{"formula": "rhombohedral AsMnTe3", "sg": "R-3", "xc": "r²SCAN+rVV10", "cell volume per atom [A^3/atom]": 29.8}
{"formula": "tetragonal Ge2Mn2Nd", "sg": "I4/mmm", "xc": "r²SCAN", "remark": "4f moments left out", "net spin moment [μ_B/atom]": 0.00, "measured": "saturation moment per atom = 1.2 μB (ThCr2Si2 type, powder, 4.2 K, at 20 kOe, Faraday method)"}
{"formula": "orthorhombic Mo2OsReW4", "sg": "Pmmm", "xc": "the learned potential PET-MAD, at its own relaxed structure and not DFT's", "average atomic volume at the MLIP-relaxed geometry [A^3/atom]": 15.55, "E_form (relaxed and evaluated with an ML potential) [eV atom⁻¹]": 0.012, "energy above hull (E_hull) from relaxation with only a machine learning interatomic potential [meV/atom]": 34}
{"formula": "tetragonal Ba3Cl2In2O5 (001) surface", "sg": "I4/mmm", "case": "against: water", "xc": "band alignment (HSE06, as a correction to r²SCAN)", "energy difference EC − E(H⁺/H₂) at pH 7 (HSE06, vacuum scale) [eV]": 0.75, "OER driving force of photogenerated holes at pH 7 from HSE06 [eV]": 0.94, "lower of the HSE06 driving forces for hydrogen and oxygen evolution at pH 7 [eV]": 0.75}
{"formula": "rhombohedral F4MnRb", "sg": "R-3", "xc": "r²SCAN+U", "net spin moment [μ_B/atom]": 0.67}
{"formula": "orthorhombic KO4V2", "sg": "Pmmn", "xc": "r²SCAN", "ΔHf [eV atom⁻¹]": -2.54}
{"formula": "orthorhombic CrSiW", "sg": "Cmcm", "case": "no spin", "xc": "r²SCAN", "bulk modulus K [GPa]": 289}
{"formula": "orthorhombic BLiO4Zn2", "sg": "Pmn21", "xc": "r²SCAN", "D_calc [g/cc]": 4.65, "cohesive energy per atom [eV atom⁻¹]": 4.85}
{"formula": "AgCd3SeI5", "sg": "Cm", "xc": "HSE06", "calculated band gap Eg [eV]": 2.34}
{"formula": "orthorhombic CdN2Si", "sg": "Pna21", "xc": "evGW0 from r²SCAN", "smallest direct gap from eigenvalue self-consistent GW0 [eV]": 3.73}
{"formula": "orthorhombic ferric borate", "sg": "Pnma", "xc": "r²SCAN+U", "cell volume per atom [A^3/atom]": 9.3, "measured": "FeBO3 (R-3c): volume = 8.95 Å³/atom (diffraction)"}
{"formula": "monoclinic As2Cu2Li", "sg": "C2/m", "case": "no spin", "xc": "r²SCAN+rVV10", "D_calc [g/cc]": 5.82, "cohesive energy per atom [eV atom⁻¹]": 3.44, "DOS at the Fermi level [per eV per atom]": 0.24}
{"formula": "rhombohedral F6PbPt", "sg": "R-3m", "xc": "r²SCAN", "calculated hydrostatic band-gap deformation potential (∂Eg/∂ ln V) [eV]": 0.75, "band gap pressure coefficient [meV per GPa]": -11.2, "calculated dE_g^dir/d ln V [eV]": -1.18}
{"formula": "NaNiIO6", "sg": "P312", "xc": "r²SCAN", "cell volume per atom [A^3/atom]": 12.2}
{"formula": "Lu2Rh9B6", "sg": "P6/mmm", "xc": "r²SCAN", "cell volume per atom [A^3/atom]": 13.3}
{"formula": "cubic Ag4In3Sm", "sg": "Im-3m", "xc": "r²SCAN", "D_calc [g/cc]": 8.84, "formation energy ΔEcp relative to the most competing phases [meV/atom]": 186, "DOS at the Fermi level [per eV per atom]": 0.36}